Calculated properties

r²SCAN+rVV10 predicts that In10Ga4Se21 (P31c) has an average volume per atom of 27 Å³/atom.
r²SCAN+rVV10 gives BaLaH3O (P21/m) an average volume per atom of 16 Å³/atom.
DFT-r2SCAN gives Ba3CaCu5Ag (P21/m) an average volume per atom of 27 Å³/atom.
HSEsol predicts that CaZnIn(OH)S3 (P-3m1) has an average volume per atom of 18 Å³/atom.
DFT-HSE06 gives TlTi11Ge11TaO48 (Amm2) an average volume per atom of 10 Å³/atom.
r²SCAN+rVV10 predicts that Sb2Se3 (P21/m) has an average volume per atom of 29 Å³/atom. In the lab, Sb2Se3 (Pnma) shows a volume of 27.09 Å³/atom (diffraction).
r²SCAN+rVV10 predicts that W3MoSe8 (P-6m2) has an average volume per atom of 21 Å³/atom.
DFT-HSE06 gives Zn7TlInGe7As16 (P1) an average volume per atom of 24 Å³/atom.
DFT-r2SCAN gives Y2PdPb6 (Fm-3m) an average volume per atom of 29 Å³/atom.
DFT-r2SCAN predicts that LaMg2Ru (Cmcm) has an average volume per atom of 23 Å³/atom.
DFT-r2SCAN predicts that L21 Co2FeGe has an average volume per atom of 12 Å³/atom.
DFT-r2SCAN predicts that Cs2Sr3Ti4O11F2 (Fmm2) has an average volume per atom of 14 Å³/atom.
DFT-PBEsol gives Y2NiSi3 (Fddd) an average volume per atom of 18 Å³/atom.
DFT-r2SCAN predicts that La3Al5O12 (Ia-3d) has an average volume per atom of 12 Å³/atom.
DFT-r2SCAN predicts that Na3Li3BeS4 (P63mc) has an average volume per atom of 17 Å³/atom.
DFT-r2SCAN predicts that Mo3Ge6H (C2) (no spin) has an average volume per atom of 14 Å³/atom.
DFT-r2SCAN gives AgMoO3 (R-3c) an average volume per atom of 12 Å³/atom.
HSEsol predicts that Ga2S3 (P-4m2) has an average volume per atom of 29 Å³/atom. Experimentally, Ga2S3 (Cc) has a volume of 21.34 Å³/atom (294 K, diffraction).
r²SCANh predicts that Lu15MgTi7SbO40 (P1) has an average volume per atom of 14 Å³/atom.
HSE06+D3 gives Cu3VO4 (I-42m) an average volume per atom of 11 Å³/atom.
DFT-PBEsol gives Hf2ZrC2N (P4/nmm) an average volume per atom of 12 Å³/atom.
DFT-r2SCAN gives VPt2N (R3m) an average volume per atom of 12 Å³/atom.
DFT-r2SCAN gives Sr2Si3O8 (P21/c) an average volume per atom of 15 Å³/atom.
DFT-r2SCAN predicts that Ti25Pd27Sn26 (R3) has an average volume per atom of 20 Å³/atom.
DFT-r2SCAN gives CaAsOF5 (P1) an average volume per atom of 14 Å³/atom.
r²SCAN+rVV10 gives Zn9Se8Cl2 (P-4m2) an average volume per atom of 23 Å³/atom.
r²SCAN+D4 predicts that Ge8Se7S (P-1) has an average volume per atom of 24 Å³/atom.
vdW-DF3-opt2 gives Ba2ZrSe2S2 (I4/mmm) an average volume per atom of 29 Å³/atom.
DFT-r2SCAN predicts that β-Nb2N has an average volume per atom of 13 Å³/atom.
r²SCAN+U predicts that HgMn6O13 (P-1) has an average volume per atom of 12 Å³/atom.
r²SCAN+rVV10 gives TlSc3(BO3)4 (R32) an average volume per atom of 11 Å³/atom.
r²SCAN+rVV10 predicts that VBr3 (Fddd) has an average volume per atom of 27 Å³/atom.